Compound & Space group & Method & Equilibrium volume V_0 within the random phase approximation (RPA) [Å³/atom] & experiment \\
\hline
B1 Co1 & No. 62 & the RPA on the volume (on r2SCAN's orbitals) & 7.79 & volume 7.86 Å³/atom (diffraction) \\